Simulation summary

tetragonal Ca₃Ga₂O₆ (101) (space group I4/mmm)
functional: DFT-r2SCAN
surface energy σ: 0.9 J/m2

Gd2Ni2Zn (space group Immm)
functional: DFT-r2SCAN
rigidity modulus: 32 GPa
Young's modulus: 86 GPa

trigonal Zr₄Ta₂C₅ (space group P-3m1)
functional: DFT-r2SCAN
E_form: -0.8 eV/atom

hexagonal Sc₃SiN₂ (10-12) (space group P6₃/mmc)
functional: r2SCAN+rVV10
surface energy σ: 2.0 J/m2

monoclinic YCu₂O₄ (space group C2/c)
functional: r2SCAN+U
computed VBM–CBM gap: 0.8 eV

tetragonal Al₂GeTe (110) (space group I-42d)
functional: RPBE
RPBE adsorption energy of H: 0.10 eV

orthorhombic aluminum oxide (010) (space group Pna2₁)
functional: DFT-r2SCAN
remark: with the H2O split
H₂O adsorption energy (ΔE_ads) at a cationic metal or metalloid center: -2.42 eV
cation-site adsorption energy of H₂O relative to that of NH₃: -0.28 eV

CuNbO3 (space group C2/m)
functional: DFT-HSE06
computed VBM–CBM gap: 2.0 eV
lab value: band gap 2.0 eV

M-YTaO4 (space group C2/c)
functional: DFT-HSE06
computed VBM–CBM gap: 5.7 eV
lab value: band gap 5.0 eV (transmittance)

orthorhombic Cd₂ZnSe₃ (space group Imm2)
functional: G0W0@r2SCAN (with r2SCAN's spin-orbit coupling added)
computed lowest direct G₀W₀ quasiparticle gap including SOC: 1.82 eV
computed energy difference between the lowest direct and fundamental quasiparticle gaps (G₀W₀ including spin–orbit coupling): 0.00 eV

cubic SrPb₃₁Se₃₂ (space group Pm-3m), without spin polarization
functional: r2SCAN+rVV10
E_form: -0.7 eV/atom

tetragonal Ba₂SrIn₂O₆ (space group I4/mmm)
functional: DFT-r2SCAN
E_form: -2.4 eV/atom

rhombohedral sodium indate (space group R-3m)
functional: the study of doping limits (r2SCAN, against HSE06's band edges)
CBM energy minus n-type Fermi-level pinning energy: -0.71 eV
p-type pinning energy relative to the VBM: 0.81 eV

Ga2GeS (space group I-42d)
functional: the study of doping limits (r2SCAN, against HSE06's band edges)
CBM energy minus n-type Fermi-level pinning energy: 0.29 eV
p-type pinning energy relative to the VBM: 0.21 eV

hexagonal MnAl₃ (space group P-6m2)
functional: DFT-r2SCAN
computed VBM–CBM gap: 0.0 eV
lab value: MnAl3 (phase not stated): band gap 0 eV (metallic, no gap)

tetragonal Zr₂TiO₆ (space group P4₂/mnm), Pb substituting for Zr
functional: r2SCAN, against HSE06's band edges
donor CTL below the CB minimum: 3.87 eV
acceptor ionization energy ΔEA from the valence band edge: 2.49 eV
min(ET − EV, EC − ET) for the deepest defect level: 1.71 eV

CsGeVS5 (space group P-1)
functional: G0W0 with spin-orbit coupling
computed VBM–CBM gap: 1.9 eV

rhombohedral In₂GeSe (space group R-3m)
functional: DFT-HSE06
computed VBM–CBM gap: 0.0 eV

monoclinic Bi₅Se₅S₂ (space group C2/m)
functional: DFT-r2SCAN
bulk modulus B0: 30 GPa

ScInSe2 (space group R-3m), neutral In vacancy
functional: DFT-r2SCAN
ΔM_tot per vacancy: 0.00 Bohr magnetons

orthorhombic praseodymium monosilicide (space group Pnma)
functional: DFT-r2SCAN
E_form: -0.8 eV/atom

orthorhombic HfZr₂N (space group Cmc2₁), interstitial Be
functional: DFT-r2SCAN
binding energy (BE) of one additional Be atom: -1.03 eV
volume occupied by a single inserted Be atom: 11.2 Å^3
net spin moment change of the simulation cell after inserting one beryllium atom: 0.00 Bohr magnetons

rhombohedral RbNdS₂ (space group R-3m)
functional: r2SCANh
remark: 4f levels left out
computed Eg (direct): 3.67 eV
computed band gap including spin-orbit coupling: 3.13 eV

orthorhombic PrMgRh (space group Pnma)
functional: DFT-r2SCAN
volume per atom: 22 A^3/atom
lab value: volume 21.75 Å³/atom (diffraction)